Calculated properties

SCAN predicts that tetragonal NaMnSe2 (I-4m2) has a density of states within about 0.2 eV of the Fermi energy of 0.355 states/eV per atom, a mean Fermi speed of 4.033 10⁵ m/s, a spin polarisation in the vicinity of the Fermi level of 99.98 % and a maximum atom-resolved spin moment of 4.049 μ_B.

PBEsol gives tetragonal ordered Ba0.5Sr0.5GaSn (P4mm) a lowest optical-branch frequency at the BZ center (negative for an imaginary mode) of 53.08 cm-1, a phonon-limited basal-plane resistivity at room temperature of 53.32 micro-ohm cm, a phonon contribution to the c-axis resistivity at room temperature of 212.0 micro-ohm cm, an electron-phonon coupling strength λ of 0.711 and an electron mean free path (EMFP) at room temperature of 3.341 nm.

r2SCAN gives tetragonal TiCoPtGa (I-4m2) (at 4 GPa) an a of 3.855 Å, a c of 7.155 Å, a density of 11.61 g/cm³ and an average nearest-neighbour interatomic distance of 2.630 Å.

PBEsol predicts that BaGa3Al (I4mm) has a (ρλ)_c of 27.09 10⁻¹⁶ Ω m².

PET-OMAD-S (machine-learned potential) predicts that Mg4SiSn (P4/mmm) has a formation energy of -0.2 eV/atom.

r2SCAN gives hcp Au (remark: doubtful: the k-mesh, or the interpolation on it, may be too coarse) a c of 4.872 Å. Experimentally, it has a = 2.9, c = 4.88 Å (diffraction).

HSE06+D3 gives CH4 (I-43m) (at 1 GPa) (remark: doubtful: two programs disagree under rVV10) an average volume per atom of 8 Å^3/atom.

vdW-DF predicts that cubic Ca6GeO8 (Fm-3m) has an electron band mass of 0.49 m0.

PET-MAD-S 1.6 (machine-learned potential) predicts that rhombohedral ordered Ga0.5Al0.5O (R-3m) (+2.4% uniaxial strain along [1-100]) has a total energy per atom referenced to zero strain of 6.006 meV atom⁻¹ and a longitudinal stress in uniaxial tension (+) or compression (−) of 7.573 GPa.

r2SCAN gives Ru3Pt2Ni (P4/mmm) (+0.75% biaxial strain in the (100) plane) (remark: without LO-TO splitting) a top zone-centre optical mode of 242 cm-1.

LDA predicts that KMg4Bi3 (P4/mmm) has a computed minimum direct energy gap of 0.424 eV.

AM05 predicts that WC-type NbN (P-6m2) (-3% uniaxial strain along [11-20], other dimensions held) has a density of states within about 0.2 eV of the Fermi energy of 0.110 states/eV per atom, a total energy per atom referenced to zero strain of 19.21 meV atom⁻¹ and a longitudinal stress in uniaxial tension (+) or compression (−) of -20.17 GPa.

PBEsol gives trigonal Cs6OTe2 (P-3m1) an incompressibility of 14 GPa.

rVV10 predicts that rhombohedral TiBr2 (R3m) (remark: without LO-TO splitting) has a top zone-centre optical mode of 306 cm-1.

r²SCAN-L gives cubic TiCo2Si (Fm-3m) an average volume per atom of 12 Å^3/atom.

PBEsol gives tetragonal Sc3ZrAs2 (P-4m2) an average volume per atom of 19 Å^3/atom.